{"formula": "tetradymite-type Bi2Se2Te", "case": "(0001) in-plane biaxial strain of +1.5%, no out-of-plane cell relaxation", "xc": "rVV10", "calculated band gap [eV]": 0.43, "experimental value": "unstrained Bi2Se2Te (alloy, R-3m): band gap = 0.25 eV (ARPES at 10-80 K)"}
{"formula": "Ba2AlNbO6", "sg": "Fm-3m, No. 225", "case": "uniaxial strain ε = +2% along [111]", "xc": "HSE06", "calculated band gap [eV]": 4.38}
{"formula": "Zr5MoC2N4", "sg": "P-6m2, No. 187", "xc": "HSE06", "calculated band gap [eV]": 0.00}
{"formula": "TiCo4Al3", "sg": "I4/mmm, No. 139", "xc": "SOGGA", "calculated band gap [eV]": 0.00}